crystal; symmetry; method; result; experimental value
BiNbO4; P-1; HSE; "unit-cell parameter a 5.531 Å; b lattice parameter 7.647 Å; c-axis lattice parameter 8.004 Å"; a = 7.61, b = 5.536, c = 7.919 Å (powder X-ray diffraction, on the paper's own axes)
La4GeP2Se; No. 2; GGA-PBEsol; calculated bandgap energy 0.00 eV; -